Q: What does optB86b-vdW give for a neutral copper vacancy defect (Vac$_{\mathrm{Cu}}$) in CuAl$_{3}$ [P4/mmm] (in the copper-rich limit, using a cell of 32 atoms) (remark: doubtful: it includes the strain energy of another functional's geometry)?
A: The formation energy is 0.82 eV.

Task: estimate the PBEsol result for a (11$\bar{2}$0)-oriented In$_{2}$Al$_{3}$As$_{5}$ surface [R3m] (4.1 Å thick film).
Answer: computed smallest direct gap 1.872 eV

Q: What does PBE+D3(BJ) give for Sc substituting for Mo in WMoS2Se2 [P3m1] (1 in 4)?
A: The substitution energy is 0.31 eV.

Task: estimate the PBEsol result for a (110)-oriented ZB InP surface (8.4 Å thick film).
Answer: ionization energy 5.24 eV
As measured, the (110) surface of InP (F-43m) has an ionisation energy of 5.68 eV (single crystal, (110) face, photoelectric threshold).

Task: estimate the revPBE result for a (111)-oriented L12 Fe$_{3}$Pt surface (8.5 Å thick film).
Answer: density of states within about 0.2 eV of the Fermi level 1.130 states/eV per atom, spin polarisation near the Fermi level -76.65 % and largest spin moment on one atom 2.903 μB

Task: estimate the PBE result for Ga3Al5Sb2As6 [Cm].
Answer: electron effective mass 0.05 electron masses

Q: What does PBE give for the (11-20) surface of BaSrNF [R3m] (3.8 Å film)?
A: The ionization energy is 1.78 eV.

Q: What does PBEsol give for a (110)-oriented YAuPb surface [F$\bar{4}$3m] (9.5 Å thick film) (remark: doubtful)?
A: The work function is 3.77 eV.

Q: What does PBEsol give for ZrTiSi2 [Pmc21]?
A: The density of states within about 0.2 eV of the Fermi level is 0.292 states/eV per atom.

Task: estimate the PBEsol result for a neutral Ta-on-Cu antisite (site 2 of 3) in Cu6TaNbTe8 [P-42m] (32-atom cell).
Answer: mean outward shift of the defect site's first shell of neighbours 0.102 Å and largest shift of a host atom 0.106 Å

Q: What does LDA give for the (001) surface of Co2NiCu2 [Immm] (12.4 Å film) (remark: doubtful: it includes the strain energy of another functional's geometry)?
A: The surface energy is 3.87 J/m².

Task: estimate the r2SCAN result for CdHg3Te4 [P-43m].
Answer: volume 35.5 Å³ per atom

Q: What does PW91 give for a (100) film of MoO2 (about 9 Å thick)?
A: The magnetic moment is 0.48 μB per atom.

Task: estimate the PBE result for a (110)-oriented MnCo$_{2}$Ni surface [Pmm2] (8.2 Å thick film).
Answer: work function 4.72 eV

Task: estimate the PBE result for a neutral oxygen vacancy defect (Vac$_{\mathrm{O}}$) (site 2 of 4) in orthorhombic LaTaO$_{4}$ (24-atom simulation cell).
Answer: computed widest gap near the Fermi level 2.773 eV and computed gap between filled and empty levels 0.390 eV

Q: What does PW91 give for a (010)-oriented slab of TiGeSi (thickness ≈ 8 Å, indices referred to the ordered cell)?
A: The work function is 4.35 eV.

Task: estimate the PET-OMAD-S (machine-learned potential) result for a neutral titanium vacancy defect (Vac$_{\mathrm{Ti}}$) (next to 8 Si and 4 Ta) in NbTaTi$_{2}$Si$_{4}$ [Pmmm] (relative to the pure elements, supercell of 32 atoms).
Answer: formation energy 2.23 eV

Task: estimate the RPBE result for the (100) surface of ZrTiO4 [Pmma] (5.8 Å film).
Answer: computed smallest direct gap 2.601 eV
In the lab, bulk ZrTiO4 (alloy, Pbcn) shows a band gap of 3.65 eV (diffuse reflectance at room temperature).

Q: What does HSE06@PBE give for a (010)-oriented AgTlSe surface [Pnma] (4.7 Å thick film)?
A: The computed smallest direct gap is 1.750 eV.

Task: estimate the optB88-vdW result for B2 FeCo.
Answer: elastic Debye temperature 458.5 K

Task: estimate the LDA result for a (001)-oriented rock-salt ScN surface [Fm$\bar{3}$m] (6.7 Å thick film).
Answer: density of states within about 0.2 eV of the Fermi level 0.022 states/eV per atom

Q: What does r2SCAN give for a (111)-oriented L12 Pt$_{3}$Zn surface (4.5 Å thick film)?
A: The work function is 5.25 eV.

Q: What does PBEsol give for a (100)-oriented PtNiGeSi surface [Pmn2$_{1}$] (3.6 Å thick film)?
A: The mean distance to the nearest neighbour is 2.359 Å, the distance between the film's outermost nuclei is 2.954 Å and the shortest distance between two atoms is 2.317 Å.

Q: What does PBE+D3(BJ) give for a chlorine-for-selenium substitution (Cl$_{\mathrm{Se}}$) in MoSeTe [P$\bar{6}$m2] (on 1 of 8 sublattice sites)?
A: The computed widest gap near the Fermi level is 0.366 eV and the computed gap between filled and empty levels is 0.000 eV.

Task: estimate the PBEsol result for an arsenic-for-germanium substitution (As$_{\mathrm{Ge}}$) (site 4 of 5) in PbGe$_{7}$ [Pmm2] (on 1 of 28 sublattice sites).
Answer: substitution energy 0.20 eV

Task: estimate the PBE result for WMoGe$_{2}$Si$_{2}$ [Cm].
Answer: lattice constant a 8.722 Å, lattice constant b 3.281 Å and lattice constant c 6.562 Å

Task: estimate the PET-OMAD-S (machine-learned potential) result for the (100) surface of MgZn2Te3 [Imm2] (8.7 Å film).
Answer: surface energy 0.31 J/m²

Task: estimate the PET-OMat-S (machine-learned potential) result for a phosphorus-for-arsenic substitution (P$_{\mathrm{As}}$) in Ag$_{3}$AsS$_{3}$ [R3c] (on 1 of 4 sublattice sites) (remark: doubtful: it relaxed to a cell whose proportions differ from the given one's by over 8%).
Answer: substitution energy -0.01 eV

Task: estimate the PBEsol result for Sb substituting for Sn in SnGe7 [Pmm2] (1 in 4) (remark: doubtful: it includes the strain energy of another functional's geometry).
Answer: substitution energy 0.60 eV

Q: What does LDA give for a hydrogen-for-oxygen substitution (H$_{\mathrm{O}}$) (site 3 of 5) in SiO$_{2}$ [C2] (on 1 of 16 sublattice sites)?
A: The computed widest gap near the Fermi level is 2.835 eV and the computed gap between filled and empty levels is 1.419 eV.
When undoped SiO2 (α-quartz, P3121) is measured, the band gap is 8.9 eV.

Q: What does PBE give for a neutral magnesium vacancy defect (Vac$_{\mathrm{Mg}}$) (site 1 of 2) in SrMg$_{2}$ [P6$_{3}$/mmc] (in the magnesium-rich limit, using a cell of 36 atoms) (remark: doubtful: it includes the strain energy of another functional's geometry)?
A: The formation energy is 1.08 eV.

Q: What does r2SCAN give for a cobalt-for-silicon substitution (Co$_{\mathrm{Si}}$) (site 4 of 6) in SiGe [Cm] (Co doping level: 16.7%) (remark: doubtful: the moment doesn't fit the electron count, so bands are partly filled on this k-mesh)?
A: The net spin moment of the cell is 0.662 μB and the largest spin moment on one atom is 0.868 μB.